Calculated properties

crystal & space group & system & expt. & theory & remark & result \\
\hline
HfCu2Al & P63/mmc & - & - & DFT (PBEsol) & - & D(E) averaged from about 0.4 eV below to about 0.4 eV above EF 0.357 states/eV per atom \\
Hf3Cu5 & P4/mmm & - & - & BLYP & - & D(E) averaged from about 0.4 eV below to about 0.4 eV above EF 0.580 states/eV per atom \\
α-NbPt3 & - & - & NbPt3 (P21/m): volume = 15.35 Å³/atom (diffraction) & PET-OMat-S (machine-learned potential) & - & V/N 16.0 A^3/atom \\
Al2AsBi & I-42d & neutral As-on-Al antisite, 32-atom cell, from the pure elements & - & PET-OMat-S (machine-learned potential) & - & defect formation energy 1.30 eV \\
V-W-Mo-Pd compound VWMoPd & I4mm & - & - & DFT (r2SCAN) & - & V2MoPd–W2MoPd mixing energy (P4/nmm endmembers as reference) 8.975 meV/atom \\
Fe-Pd-Ni compound FePdNi & I4mm & - & - & PET-OMat-S (machine-learned potential) & - & G_VRH 68.51 GPa; Hill-averaged Young's modulus 178.9 GPa; C11 262.2 GPa; C12 66.60 GPa; C13 128.5 GPa; C33 210.4 GPa \\
ordered Mg0.25Zn0.75Se0.5S0.5 & Cmm2 & - & - & PBEsol+D3 & - & formation energy per atom -0.85 eV atom⁻¹ \\
Mo-Pd compound MoPd2 & I4/mmm & In at the Pd position, 1 in 18 & - & DFT (PBEsol) & - & D(E) averaged from about 0.4 eV below to about 0.4 eV above EF 0.747 states/eV per atom \\
Nb-Mo-Pt compound Nb6Mo5Pt & Immm & (001) face, 13.5 Å film & - & DFT (PBEsol) & - & E_surf 3.09 J m⁻² \\
Mg-Nb-Os-Ga compound MgNbOsGa & F-43m & - & - & MACE-MPA-0 (machine-learned potential) & - & G_VRH 50.84 GPa; Hill-averaged Young's modulus 140.7 GPa; C11 228.2 GPa; C12 188.3 GPa; C44 93.21 GPa; Hill-averaged Poisson ratio 0.384 \\
RbO8 & P4/mmm & neutral Rb vacancy, 36-atom cell & - & r2SCAN+D3(BJ) & - & D(E) averaged from about 0.4 eV below to about 0.4 eV above EF 0.366 states/eV per atom \\
MgBe7C4 (magnesium beryllium carbide) & P-43m & - & - & SG4 & - & formation energy per atom 0.00 eV atom⁻¹ \\
(100) Sr2GaSbP surface & P2_1/m & 13.9 Å film & - & mBEEF & - & work function φ 3.02 eV \\
Li2TlMnBr6 (lithium thallium manganese bromide) & P-1 & (100) face, 10.4 Å film & - & DFT-LDA & doubtful: it includes the strain energy of another functional's geometry & E_surf 0.26 J m⁻² \\
Al2Ga4N2P3As & P1 & - & - & PET-OMat-S+D3(BJ) (machine-learned potential) & - & K0 98 GPa \\
Ba-Sr-Pd compound Ba2Sr3Pd & Immm & (100) face, 8.8 Å film & - & DFT (PBEsol) & - & work function φ 2.53 eV \\
Ca-In-Sn compound Ca3In3Sn2 & Cmcm & (110) face, 8.7 Å film & - & hybrid DFT (HSE06) & - & D(E) averaged from about 0.2 eV below to about 0.2 eV above EF 0.525 states/eV per atom \\
V-Rh compound VRh & P4/mmm & Ag at the vanadium position, 1 in 16 & - & hybrid DFT (HSE06) & - & D(E) averaged from about 0.4 eV below to about 0.4 eV above EF 0.756 states/eV per atom \\
Hf-Ti-Rh compound Hf2Ti3Rh & R-3m & Co at the Rh position, 1 in 4 & - & DFT (r2SCAN) & - & substitutional energy 1.34 eV \\
Ta3Nb4C2N5 & P3m1 & - & - & PET-OMat-S (machine-learned potential) & - & G_VRH 193.8 GPa; Hill-averaged Young's modulus 480.9 GPa; C11 550.6 GPa; C12 166.6 GPa; C13 161.5 GPa; C33 719.4 GPa \\
Sn2Ge7C3 & Cm & neutral Ge vacancy (site 2 of 7), 48-atom cell, from the pure elements & - & DFT-LDA & doubtful: it includes the strain energy of another functional's geometry & defect formation energy 2.12 eV \\
BeGePAs & I2_12_12_1 & neutral Ge-on-P antisite, 64-atom cell & - & hybrid DFT (HSE06) & - & calculated largest gap near EF 1.130 eV; calculated energy separation between the highest filled and lowest empty states 0.000 eV \\
HfSTe & P3m1 & 2D slab, 2 layers & - & DFT (r2SCAN) & - & E_vac − E_CBM 4.65 eV \\
Y4IrTe3 (yttrium iridium telluride) & Cmmm & - & - & GAM & - & D(E) averaged from about 0.4 eV below to about 0.4 eV above EF 0.593 states/eV per atom \\